Simulation summary

| formula | symmetry | case | method | remark | result | expt. |
|---|---|---|---|---|---|---|
| SiSe2 | P6_322 | - | rev-vdW-DF2 | without LO-TO splitting | maximum zone-center phonon frequency (no LO-TO splitting) 401 1/cm | SiSe2 (bulk chain structure of edge-sharing tetrahedra, Ibam): highest zone-centre phonon 515 cm⁻¹ (Raman) |
| SrCa2Al | P4mm | - | r2SCAN | - | lattice parameter a 3.906 Å; c-axis length 9.673 Å; mass per unit volume 2.191 g/cm3; mean nearest-neighbour distance 3.447 Å | - |
| KRbGeAs2 | Ima2 | - | rev-vdW-DF2 | doubtful: it includes the strain energy of another functional's geometry | ΔEf -0.4 eV atom⁻¹ | - |
| Na2LiInBr2Cl4 | P1 | +1.6% uniaxial strain along [100] | r2SCAN | - | E(ε) − E(0) 0.650 meV atom⁻¹; stress along the uniaxial loading direction (positive for tension) 0.489 GPa | - |
| Fr2Tl2I3Br | Pm | +2% uniaxial strain along [001] | r2SCAN | - | volume 50 Å³ per atom | - |
| AuSbAs | P3m1 | - | optB86b-vdW | doubtful | average electron speed at the Fermi level 9.271 10⁵ m/s | - |
| AgSc2In | P4/mmm | - | PBEsol | - | ΔEf -0.4 eV atom⁻¹ | - |
| CaCuTeF | P4/nmm | - | PBEsol | - | ε(0) 16 | - |
| WV2S2Se4 | Cm | - | PBEsol+DMFT | - | maximum PM-phase persistent d-shell moment 0.540 Bohr magnetons; instantaneous d-shell moment (maximum over sites) 1.868 Bohr magnetons; mass enhancement factor 1.440 | - |
| Cd2SnSiP4 | I-42m | - | r2SCAN+SOC | - | calculated minimum direct band gap 0.536 eV | - |
| Ga3Al2PAs4 | R3m | - | HSE06 | - | calculated minimum direct band gap 1.937 eV | - |
| CsLiTe | P4/nmm | - | rSCAN | - | direction-averaged hole mass mh (harmonic mean) 0.794 m_e | - |
| Ba2ZrPtO6 | Fm-3m | - | DD-r2SCANH+SOC | - | calculated band gap 3.6 eV | - |
| Hf2Ta2CN3 | Cmmm | - | MACE-MPA-0 (machine-learned potential) | - | min. optical phonon freq. at Γ (imag. as negative) 55.68 1/cm | - |
| LaZrCu2Ga2 | P-6m2 | - | r2SCAN | - | electrical resistivity at 300 K 175 μΩ-cm | - |
| BeAg2Br4 | I-42m | - | HSE06 | - | calculated band gap 3.8 eV | - |